1. Sn₃PtS₈ (R-3m), +1.6% (0001) biaxial strain: HSE06@PBE computed minimum direct band gap 1.802 eV
2. SrZrFe4 (F-43m), at 8 GPa: MACE-MPA-0 (machine-learned potential) mean atomic volume 15.2 Å³ per atom
3. ordered Hg₀.₂Zn₀.₈S₀.₈Se₀.₂ (R3m): Stillinger-Weber (force field) single-crystal elastic constant C44 25.40 GPa
4. Ti₂SiPb (P-6m2): DFT-PBEsol computed E_gap 0.00 eV
5. ordered InSbSe₀.₅Te₂.₅ (Pm): PBE+D3(BJ) mean atomic volume 30.0 Å³ per atom
6. trigonal Te (P3121): PET-MAD-S 1.6 (machine-learned potential) (remark: doubtful: it relaxed to a cell whose proportions differ from the given one's by over 8%) mean atomic volume 36.5 Å³ per atom; vs experimental value: volume = 34.00 Å³/atom (diffraction)
7. CSi₅ (I-4m2): GFN1-xTB (tight binding) electronic DOS in a window of about ±0.2 eV centered on the Fermi energy 0.048 states/eV per atom
8. CoFe₂Ni (Cmmm): DFT-PBE crystallographic density D_x 8.403 g/cc, avg. NN distance r_NN 2.511 Å, cell parameter a 5.104 Å, unit-cell edge length b 7.012 Å, c-axis length 2.532 Å, mean Fe-site bond distance (CN = 12) 2.521 Å
9. Be3CoO4 (Amm2): DFT-PBE (remark: not the ground state) mean atomic volume 8.5 Å³ per atom
10. AuCu₂Sn₃ (Cm): DFT-r2SCAN cell parameter a 12.69 Å, unit-cell edge length b 4.236 Å, c-axis length 8.976 Å, crystallographic density D_x 9.363 g/cc, avg. NN distance r_NN 2.613 Å, β (conventional cell) 90.48 °
11. Na2TaNbO6 (R3): DFT-PBEsol (remark: doubtful) hole effective mass m_h* harmonically averaged over directions 4.870 m0
12. rutile HfO₂: SCAN (remark: doubtful: it includes the strain energy of another functional's geometry) ΔH_f -3.88 eV atom⁻¹; vs experimental value: HfO2 (phase not stated): formation enthalpy = -3.85 eV/atom
13. ScGaO₃ (R3c), -2% [0001] uniaxial strain: DFT-PBEsol m_e* 0.50 m0
14. hcp Nb: DFT-PBE electronic DOS in a window of about ±0.2 eV centered on the Fermi energy 1.408 states/eV per atom
15. La₂YAlO₆ (P4/mmm): DFT-r2SCAN ΔH_f -3.43 eV atom⁻¹
16. ZnCuRh₄O₈ (F-43m), -2.4% (111) biaxial strain: PBE+U computed E_gap 0.00 eV
17. WMoO6 (P4cc), -2.25% biaxial strain in the (001) plane: DFT-PBEsol computed E_gap 0.95 eV
18. SnHfSi2O8 (Imm2), +1.6% biaxial strain in the (001) plane, other dimensions held: DFT-r2SCAN (remark: doubtful) energy relative to the unstrained structure 6.539 meV atom⁻¹
19. ScZnInO₄ (R3m), -2.4% [11-20] uniaxial strain: SevenNet-l3i5+D3(BJ) (machine-learned potential) mean atomic volume 12.7 Å³ per atom
20. h-BN: DFT (LDA) mean atomic volume 8.8 Å³ per atom; vs experimental value: volume = 9.04 Å³/atom (diffraction)
21. ordered AgTa₀.₅Nb₀.₅O₃ (R3): DFT-PBE hole effective mass m_h* harmonically averaged over directions 1.844 m0
22. Ru₃IrO₈ (C2/m), +1.5% (001) biaxial strain: DFT-PBE electronic DOS in a window of about ±0.4 eV centered on the Fermi energy 0.556 states/eV per atom
23. Cs2AuGaI6 (P4/mmm): MACE-MPA-0 (machine-learned potential) (remark: without LO-TO splitting) highest-frequency Γ mode without LO–TO splitting 123 cm-1
24. Hf4ZrS10, sheet, +1% uniaxial strain in its plane, at right angles to a shortest lattice vector: DFT (LDA) electron affinity 5.45 eV
25. ordered AgGaS₀.₂₅Se₁.₇₅ (Pm): rev-vdW-DF2 computed E_gap 0.00 eV
26. CsCl-type CsBr (Pm-3m): DFT-PBE incompressibility 18 GPa; vs experimental value: bulk modulus = 15.8 GPa (295 K, average of room-temperature measurements in Landolt-Börnstein)
27. NaAuTe (P6₃/mmc), uniaxial strain ∥ [0001]: +1%, transverse dimensions constant: vdW-DF lowest zone-center optical phonon frequency (negative if imaginary) -41.42 cm-1
28. 3C-SiC, +3% [110] uniaxial strain: Vashishta (force field) mean atomic volume 10.5 Å³ per atom; vs experimental value: unstrained SiC (F-43m): volume = 10.35 Å³/atom (diffraction)
29. PbSi3C2Ge2 (Amm2): DFT-PBE mean atomic volume 17.8 Å³ per atom
30. Hf₂Ga₆C (Fm-3m): r²SCAN+SOC (remark: doubtful: it includes the strain energy of another functional's geometry) ΔH_f 0.23 eV atom⁻¹
31. IrMoO₅ (Amm2), (001) in-plane biaxial strain of -2.4%, no out-of-plane cell relaxation: DFT-PBEsol electronic DOS in a window of about ±0.2 eV centered on the Fermi energy 0.247 states/eV per atom, energy relative to the unstrained structure 32.11 meV atom⁻¹, mean in-plane normal stress in the tension-positive convention -17.12 GPa
32. Mo₃Mn₃Pt₂ (P-6m2): DFT-PBEsol mean atomic volume 13.5 Å³ per atom